DFT results

HSE06 predicts that BiPd₂O₄ (P1̄, no. 2) has a N(E) within ~0.4 eV of E_F of 0.014 states/eV per atom.
rVV10 predicts that a neutral S vacancy (site 1 of 3) in TiPt2S3Se3 (Cm) (27-atom cell, from the pure elements) has a defect formation energy of 1.5 eV.
HSE06 predicts that V_Bi⁰ in BiFe₂NaO₆ (R3, no. 146) (pure-element reservoirs, 40-atom supercell) (remark: doubtful: it includes the strain energy of another functional's geometry) has a defect formation energy of 7.1 eV.
HSE06 predicts that V_Sr⁰ (site 3 of 3) in Bi₃Sr₅O (Fmmm, no. 69) (supercell size: 36 atoms) has a N(E) within ~0.4 eV of E_F of 0.180 states/eV per atom.
PET-OMat-S (machine-learned potential) gives Mg2Pb3Se3Te2 (Imm2) a ΔH_f of -0.7 eV/atom.
HSE06 gives a neutral Ga vacancy in HfRuPdGa (I-4m2) (32-atom cell, from the pure elements) (remark: doubtful: it includes the strain energy of another functional's geometry) a defect formation energy of 3.1 eV.
PBEsol predicts that a (010) slab of FeSc₃C₄ (Immm, no. 71) (10.8 Å thick layer) has a N(E) within ~0.2 eV of E_F of 0.538 states/eV per atom, a degree of spin polarisation around E_F of -11.73 % and a largest on-site spin moment of 0.398 μ_B.
WC gives a (100) slab of Ga₃PtMg (I4mm, no. 107) (7.6 Å thick layer) (remark: doubtful) a N(E) within ~0.2 eV of E_F of 0.359 states/eV per atom.
HSE06 gives a (100) slab of Ni₇Pd₃ (C2/m, no. 12) (12.7 Å thick layer) a theoretical E_gap of 0.0 eV.
LDA gives the (110) surface of Sc2SbTe (P4/mmm) (11.6 Å film) a N(E) within ~0.2 eV of E_F of 0.581 states/eV per atom.
r2SCAN gives Pd₅Pt (P6̄m2, no. 187) a N(E) within ~0.2 eV of E_F of 2.114 states/eV per atom.
MACE-MPA-0 (machine-learned potential) gives the (010) surface of ZrCoGe (Pnma) (3.9 Å film) a γ_surf of 1.8 J m-2.
r2SCAN-L gives a neutral Ga vacancy (site 5 of 5) in InGa5N5Sb (P3m1) (36-atom cell) a N(E) within ~0.4 eV of E_F of 0.163 states/eV per atom.
rVV10 gives a sheet of ordered W₀.₆Mo₀.₄SSe (Cm, no. 8) (1L) a ΔH_f of -0.6 eV/atom.
HISS predicts that CaInN (P4/nmm) has a N(E) within ~0.4 eV of E_F of 0.118 states/eV per atom.
LDA gives CuS (F-43m) a mean atomic volume of 17 Å³ per atom. Experimentally, CuS (P63/mmc) has a volume of 16.97 Å³/atom (diffraction).
HSE06 predicts that Liᵢ⁰ in PbAgCsF₆ (P312, no. 149) (supercell size: 27 atoms) has a theoretical largest eigenvalue gap in the neighborhood of the Fermi level of 1.260 eV, a theoretical E_LUMO − E_HOMO of 1.260 eV and a largest on-site spin moment of 0.230 μ_B.
OFR2 predicts that V_Mg⁰ in InMg₃ (P6₃/mmc, no. 194) (indium-rich, 24 atoms/cell) (remark: doubtful: it includes the strain energy of another functional's geometry) has a defect formation energy of 0.5 eV.
HSE06 gives the (110) surface of HfTaW2Si2 (Fmm2) (6.5 Å film) (remark: doubtful: it includes the strain energy of another functional's geometry) a γ_surf of 2.5 J m-2.
HSE06 gives a (100) slab of AlFe₅Mn₂ (I4/mmm, no. 139) (7.7 Å thick layer) a net magnetization of 2.6 μ_B/atom.
r2SCAN gives As_Te (site 1 of 3) in ordered W₀.₅Mo₀.₅S₀.₅Te₁.₅ (Cm, no. 8) (site fraction 1/12) (remark: doubtful: it includes the strain energy of another functional's geometry) a substitutional energy of 0.8 eV.
HSE06 predicts that V_P⁰ (site 3 of 3) in ordered Ga₀.₈₇₅Al₀.₁₂₅P₀.₇₅As₀.₂₅ (Cmm2, no. 35) (supercell size: 32 atoms) has a theoretical largest eigenvalue gap in the neighborhood of the Fermi level of 0.606 eV and a theoretical E_LUMO − E_HOMO of 0.000 eV.
HSE12s predicts that Hf_Sc (11-fold site) in RuSc₆P₂ (P31m, no. 157) (site fraction 1/18) has a N(E) within ~0.4 eV of E_F of 0.604 states/eV per atom.
r2SCAN+rVV10+SOC gives V_Cu⁰ (next to 4 Cu and 8 Rh) in Cu₅Rh₄ (I4/mmm, no. 139) (rhodium-rich, 27 atoms/cell) a defect formation energy of 1.6 eV.